Computed values

[r²SCAN] SrMg₂Au₂Pb₂ (space group R3̄m): theoretical energy band gap = 0.00 eV
[GGA-PBEsol] Ga₅AlN₃As₃ (space group P3m1): average DOS within approximately ±0.4 eV of the Fermi level = 0.098 states/eV per atom
[vdW-DF2] BGa₃Al₃Sb₇ (space group R3m) (remark: doubtful: it includes the strain energy of another functional's geometry): formation energy = -0.04 eV/atom
[HSE] MgCrRh₂ (space group P4/mmm) (remark: without LO-TO splitting): highest-frequency Γ mode without LO–TO splitting = 321 cm^-1
[TM] Pd₃Zn (space group Cmmm): atomic volume = 14.3 Å³/atom
[GGA-PBEsol] SrLaVO₄ (space group Fmm2) (remark: doubtful: it relaxed to a cell whose proportions differ from the given one's by over 8%): magnetization M = 0.26 μB per atom
[rVV10] C₃₀H₁₂O₄ (space group P1̄): atomic volume = 9.5 Å³/atom; vs measured: volume 9.64 Å³/atom (100 K, diffraction)
[SevenNet-0 (machine-learned potential)] Hf₃GeO₈ (space group Cmmm): formation energy = -2.87 eV/atom
[DFT-LDA] C₁₁H₆ClO₃P (space group P1̄): theoretical direct gap Eg,dir = 2.396 eV
[r²SCAN] Zn₂In₂GaGe (space group P1), under biaxial strain of +1.6% in the (001) plane, other dimensions fixed: mean nearest-neighbour distance = 2.712 Å, shortest bond length from Ga to its first coordination sphere = 2.696 Å, longest Ga bond length in the first coordination shell = 2.783 Å
[MACE-MPA-0 (machine-learned potential)] ScTe (space group P6₃/mmc), under biaxial strain of +1.5% in the (101̄0) plane, other dimensions fixed: strain energy per atom = 5.100 meV atom⁻¹, average in-plane normal stress (+ tensile, − compressive) = 2.043 GPa
[N12] RuBiO₃ (space group Pm3̄m): atomic volume = 12.1 Å³/atom
[GGA-PBEsol] V4Co4Zn3Cu (space group I4mm), on the lattice of V4Ru4Zn3Cu: average DOS within approximately ±0.4 eV of the Fermi level = 0.726 states/eV per atom, spin polarization near the Fermi level = -1.25 %, max. atomic spin moment ms = 0.334 Bohr magnetons
[GGA-PBEsol] Rb₄ZnCdPbSn (space group Cm): theoretical direct gap Eg,dir = 0.407 eV
[GGA-PBEsol] Ge6STe5 (space group C2/m): average of the 6 shortest interatomic distances from the Ge site = 2.904 Å
[RPA@r²SCAN] RbAlPH (space group P6₃mc): formation energy = -0.64 eV/atom